DFT results

## orthorhombic niobium gallium silicide NbGaSi [Cmcm, #63]
r²SCAN+D4 results
average volume per atom: 15.3 A^3/atom

## NaSrGe2O6 [Fm-3m]
r²SCAN+rVV10 results
average volume per atom: 10.6 A^3/atom

## hexagonal Nb₂SeS [P6̄m2, #187]
DFT-r2SCAN results
average volume per atom: 16.7 A^3/atom

## orthorhombic calcium indium oxide Ca₂In₂O₅ [Pnma, #62]
DFT-r2SCAN results
average volume per atom: 14.2 A^3/atom

## rhombohedral bismuth magnesium telluride Bi₂MgTe₄ [R3̄m, #166]
HSE06+D3 results
average volume per atom: 30.2 A^3/atom

## Sr4HgMn2O9 [P321]
r²SCAN+U results
average volume per atom: 13.5 A^3/atom

## monoclinic SiO₂ [C2/m, #12]
r²SCAN+U+rVV10 results
average volume per atom: 14.1 A^3/atom
experimental value: SiO2 (P3221): volume 12.54 Å³/atom (diffraction)

## orthorhombic tungsten oxide W₅O₁₄ [Cmmm, #65]
DFT-r2SCAN results
average volume per atom: 13.6 A^3/atom

## CaCu2GeTe4 [I-42m]
DFT-HSE06 results
average volume per atom: 30.6 A^3/atom

## rhombohedral yttrium iridium oxide Y₆IrO₁₂ [R3̄, #148]
DFT-r2SCAN results
average volume per atom: 13.5 A^3/atom

## Al3AsSe3 [R3m]
r²SCAN+rVV10 results
average volume per atom: 23.6 A^3/atom

## cubic Hg₂TeI₂ [P2₁3, #198]
r²SCAN+rVV10 results
average volume per atom: 39.2 A^3/atom

## MgAl2 [P4/nmm]
r²SCAN+rVV10 results
average volume per atom: 17.8 A^3/atom

## monoclinic Pb(IO₃)₂ [P2₁, #4]
r²SCAN+rVV10 results
average volume per atom: 15.5 A^3/atom

## perovskite NaMgF₃ [Pnma, #62]
DFT-r2SCAN results
average volume per atom: 11.1 A^3/atom
experimental value: volume 11.27 Å³/atom (275 K, diffraction)

## orthorhombic copper palladium oxide Cu₂Pd₃O₅ [Cccm, #66]
r²SCAN+U results
average volume per atom: 11.8 A^3/atom

## tetragonal Y₂Ag₆O₂Br₇Cl [P4mm, #99]
DFT-r2SCAN results
average volume per atom: 22.8 A^3/atom

## Cs3KHf2O6 [Ama2]
DFT-r2SCAN results
average volume per atom: 20.6 A^3/atom

## rhombohedral barium silver phosphide BaAgP₃ [R3̄m, #166]
DFT (LDA) results
average volume per atom: 24.2 A^3/atom

## K2NiF4-type Ba₂RuO₄ [I4/mmm, #139]
DFT-r2SCAN results
average volume per atom: 15.5 A^3/atom

## rhombohedral calcium tin nitride CaSnN₂ [R3̄m, #166]
DFT-r2SCAN results
average volume per atom: 13.1 A^3/atom

## orthorhombic Ta₂BBi [Cmcm, #63]
DFT-r2SCAN results
average volume per atom: 18.5 A^3/atom

## α-MnBi
DFT-r2SCAN results
average volume per atom: 24.3 A^3/atom
experimental value: volume 24.50 Å³/atom (diffraction)

## NaMgScTeSe2 [R-3m]
DFT-r2SCAN results
average volume per atom: 26.0 A^3/atom

## triclinic Bi₃Ir₈Sb₅Se₆S₂ [P1, #1]
DFT-r2SCAN results
average volume per atom: 20.6 A^3/atom

## andalusite (Al₂SiO₅)
DFT-r2SCAN results
average volume per atom: 10.7 A^3/atom
experimental value: volume 10.71 Å³/atom (295 K, diffraction)

## triclinic yttrium magnesium aluminum carbide YMg₅Al₉C₁₀ [P1, #1]
DFT-HSE06 results
average volume per atom: 11.8 A^3/atom

## cubic CaY₆SbS₇ [F4̄3m, #216]
DFT-r2SCAN results
average volume per atom: 23.9 A^3/atom

## monoclinic WMoGe₂As₂ [Cm, #8]
DFT-HSE06 results
average volume per atom: 16.6 A^3/atom

## tetragonal CuAu₃Ga₃AlTe₈ [P4̄, #81]
r²SCAN+rVV10 results
average volume per atom: 28.9 A^3/atom

## orthorhombic Rh-Bi compound RhBi₃ [Pnma, #62]
vdW-DF-cx results
average volume per atom: 26.5 A^3/atom

## monoclinic Cd₄SbP₃ [P2₁, #4]
r²SCAN+rVV10 results
average volume per atom: 23.1 A^3/atom